Q: What does r²SCAN give for defect chalcopyrite Ga<sub>2</sub>MgSe<sub>4</sub>?
A: The volume is 25.6 Å³/atom.

Task: estimate the PBEsol+SOC result for Cu<sub>2</sub>PrB<sub>2</sub> [Fmmm].
Answer: magnetic moment 0.34 μB/atom

Task: estimate the SevenNet-l3i5 (machine-learned potential) result for FeCu<sub>2</sub>SiS<sub>4</sub> [I-42m] (remark: not the ground state).
Answer: formation energy -0.43 eV/atom

Q: What does r²SCAN give for IrScMgGe [F-43m]?
A: The volume is 16.0 Å³/atom.

Q: What does LDA give for Al<sub>3</sub>Cu<sub>2</sub> [P-3m1] (+1.2% shear strain between [11-20] and [0001])?
A: The density of states within about 0.2 eV of the Fermi level is 0.242 states/eV per atom, the energy relative to the unstrained cell is 0.386 meV/atom and the shear stress is 0.716 GPa.

Task: estimate the HSE06 result for MgNb2O6 [Amm2] (on the lattice of MgV2O6).
Answer: mean distance to the nearest neighbour 1.832 Å and mean distance from the Nb site to its first shell of neighbours 1.862 Å

Task: estimate the LDA result for Ta2Ni [I4/mmm].
Answer: density of states within about 0.2 eV of the Fermi level 0.943 states/eV per atom and mean Fermi velocity 3.848 10⁵ m/s

Task: estimate the HSE06 result for α-ZnP<sub>2</sub> (-2.25% uniaxial strain along [001]).
Answer: calculated smallest direct gap 2.110 eV
In the lab, unstrained ZnP2 (P43212) shows a smallest direct gap of 2.46 eV (at an unstated temperature).

Q: What does r²SCAN give for TaScY [I4mm]?
A: The density of states within about 0.2 eV of the Fermi level is 1.057 states/eV per atom, the mean Fermi velocity is 2.708 10⁵ m/s, the Drude plasma energy (mean over directions) is 3.250 eV, the Drude plasma energy (in the basal plane) is 3.396 eV, the Drude plasma energy (along c) is 2.937 eV and the resistivity times mean free path, ρλ (mean over directions) is 16.10 10⁻¹⁶ Ω m².

Q: What does r²SCAN give for ZrIrAuZn [I-4m2] (remark: doubtful)?
A: The resistivity from phonons at 300 K (in the basal plane) is 48.50 μΩ cm, the resistivity from phonons at 300 K (along c) is 63.21 μΩ cm, the electron-phonon coupling constant λ is 0.163 and the electrons' mean free path at 300 K is 15.36 nm.

Task: estimate the PBEsol result for Sc3Zn2Ga [P-3m1] (+0.8% biaxial strain in the (0001) plane).
Answer: volume 18.3 Å³/atom

Task: estimate the r²SCAN result for W<sub>2</sub>N [R-3m] (at 8 GPa).
Answer: volume 11.8 Å³/atom

Task: estimate the EV93 result for CdZnGeSe<sub>4</sub> [I-4].
Answer: electron effective mass 0.24 m_e

Q: What does M11-L give for ordered Ga<sub>0.75</sub>Al<sub>0.25</sub>N [R3m]?
A: The calculated band gap is 2.63 eV.
In the lab, Ga0.75Al0.25N (alloy, P63mc) shows a band gap of 3.95 eV (film, 106 nm, 300 K, spectroscopic ellipsometry).

Q: What does PBEsol give for InSr<sub>2</sub>SbO<sub>6</sub> [C2/m] (remark: doubtful)?
A: The hole mass (harmonic mean over directions) is 1.761 m_e.

Q: What does GFN1-xTB (tight binding) give for tungstenite (WS<sub>2</sub>) [P6<sub>3</sub>/mmc] (remark: doubtful: it relaxed to a cell whose proportions differ from the given one's by over 8%; without LO-TO splitting)?
A: The highest zone-center phonon is 450 cm-1.
Experiment gives it a highest zone-centre phonon of 438 cm⁻¹ (at 300 K, by infrared reflectance, on a pressed pellet).

Task: estimate the PET-MAD-S 1.6 (machine-learned potential) result for AlGa<sub>5</sub>P<sub>3</sub>As<sub>3</sub> [P3m1].
Answer: volume 21.5 Å³/atom

Q: What does PET-MAD-S 1.6 (machine-learned potential) give for rock-salt HfN [Fm-3m] (+1.2% uniaxial strain along [111])?
A: The energy relative to the unstrained cell is 1.051 meV/atom and the uniaxial stress, positive in tension is 2.613 GPa.

Q: What does DD-r2SCANH give for Mg<sub>3</sub>HgTe<sub>2</sub>Se<sub>2</sub> [Cmm2]?
A: The calculated band gap is 2.30 eV.

Task: estimate the M05-2X result for MnInGaTe4 [I-4] (remark: not the ground state).
Answer: calculated band gap 3.69 eV

Task: estimate the LDA result for Bi<sub>2</sub>Zn<sub>3</sub>Sr<sub>3</sub>AsH<sub>3</sub> [R3].
Answer: electron effective mass 0.08 m_e

Task: estimate the SevenNet-l3i5 (machine-learned potential) result for Al<sub>4</sub>ZnCdO<sub>8</sub> [R3m].
Answer: formation energy -2.41 eV/atom

Q: What does GLLB-SC give for ZnSiN2 [R-3m]?
A: The hole mass (harmonic mean over directions) is 0.710 m_e.

Task: estimate the rev-vdW-DF2 result for Mo4S7Se [Cm].
Answer: calculated smallest direct gap 1.437 eV

Task: estimate the SOGGA result for WAg5 [R32].
Answer: elastic constant C33 248.1 GPa, elastic constant C44 30.42 GPa, Poisson's ratio (Hill average) 0.367, longitudinal speed of sound in a polycrystal 4.220 km/s, transverse speed of sound in a polycrystal 1.935 km/s and elastic Debye temperature 256.9 K

Q: What does HISS give for Ba<sub>2</sub>NaKBr<sub>6</sub> [R3] (+0.75% biaxial strain in the (0001) plane)?
A: The calculated band gap is 6.14 eV.

Q: What does PBEsol give for BaMn2Sb2 [I4/mmm] (+2% uniaxial strain along [100]) (remark: not the ground state; without LO-TO splitting)?
A: The highest zone-center phonon is 212 cm-1.

Task: estimate the ωB97X result for SnZnCuLiS<sub>2</sub>Se<sub>2</sub> [P1] (remark: doubtful: the cell isn't fully relaxed).
Answer: calculated band gap 6.13 eV

Task: estimate the MACE-MPA-0+D3(BJ) (machine-learned potential) result for Sn<sub>5</sub>GeAs<sub>6</sub> [Cm].
Answer: bulk modulus 36 GPa

Task: estimate the HSE06 result for Al2WO6 [P-31m].
Answer: lattice constant a 4.745 Å, lattice constant c 4.267 Å, density 6.663 g/cm³, mean distance to the nearest neighbour 1.896 Å and mean distance from Al to its 6 nearest neighbours 1.893 Å

Q: What does r²SCAN give for HfZnO<sub>3</sub> [R3c]?
A: The lowest optical phonon at the zone centre (negative if imaginary) is 80.47 cm⁻¹, the mean electronic relative permittivity is 4.383, the long-wavelength refractive index (mean over directions) is 2.094 and the birefringence (extraordinary less ordinary index) is -0.031.

Q: What does LDA give for Al<sub>3</sub>GaSb<sub>3</sub>As [Pmm2]?
A: The formation energy is -0.22 eV/atom.